When ordered KGa<sub>0.5</sub>In<sub>0.5</sub>O<sub>2</sub> (No. 10) is calculated with r2SCAN+D3(BJ)-ATM (remark: without LO-TO splitting), the highest phonon wavenumber at q = 0 (without LO–TO splitting) is 549 1/cm.

When ordered Ta<sub>0.8</sub>Nb<sub>0.2</sub> (No. 166) is calculated with MACE-MPA-0 (machine-learned potential) (remark: without LO-TO splitting), the highest phonon wavenumber at q = 0 (without LO–TO splitting) is 168 1/cm.

We ran PET-MAD-S 1.6+D3(BJ) (machine-learned potential) on S<sub>3</sub>Se<sub>5</sub>Sn<sub>3</sub>Ti (No. 156) (remark: without LO-TO splitting) and found that its highest phonon wavenumber at q = 0 (without LO–TO splitting) is 340 1/cm.

When HfO2 (P21/c) at ambient pressure is measured, the highest zone-centre phonon is 773 cm⁻¹ (Raman scattering). We ran PBEsol on HfO2 (P42/nmc) (at 5 GPa) (remark: without LO-TO splitting) and found that its highest phonon wavenumber at q = 0 (without LO–TO splitting) is 686 1/cm.

When As<sub>4</sub>Ga<sub>5</sub>InNP (No. 25) is calculated with r2SCAN (remark: without LO-TO splitting), the highest phonon wavenumber at q = 0 (without LO–TO splitting) is 578 1/cm.

We ran SG4 on At<sub>2</sub>Cs<sub>2</sub>ORb<sub>2</sub> (No. 139) (remark: without LO-TO splitting) and found that its highest phonon wavenumber at q = 0 (without LO–TO splitting) is 245 1/cm.

When AlNbO4 (P2/c) is calculated with r2SCAN+D3(BJ)-ATM (remark: without LO-TO splitting), the highest phonon wavenumber at q = 0 (without LO–TO splitting) is 852 1/cm.

We ran r2SCAN on L12 Rh<sub>3</sub>Ta ([110]–[001] shear strain: +2.25%) (remark: without LO-TO splitting) and found that its highest phonon wavenumber at q = 0 (without LO–TO splitting) is 239 1/cm.

We ran r2SCAN on HfPdAgGa (F-43m) (remark: without LO-TO splitting) and found that its highest phonon wavenumber at q = 0 (without LO–TO splitting) is 146 1/cm.

We ran HSE06 on Mg<sub>4</sub>S<sub>4</sub>SeTeZn<sub>2</sub> (No. 8) (remark: without LO-TO splitting) and found that its highest phonon wavenumber at q = 0 (without LO–TO splitting) is 349 1/cm.

We ran PBEsol on CaO<sub>6</sub>SeZn<sub>2</sub> (No. 148) (with the lattice vectors of CaZn<sub>2</sub>TeO<sub>6</sub>) (remark: without LO-TO splitting) and found that its highest phonon wavenumber at q = 0 (without LO–TO splitting) is 647 1/cm.

When BiSe<sub>3</sub>Tl (No. 160) is calculated with r2SCAN+D3(BJ) (remark: without LO-TO splitting), the highest phonon wavenumber at q = 0 (without LO–TO splitting) is 177 1/cm.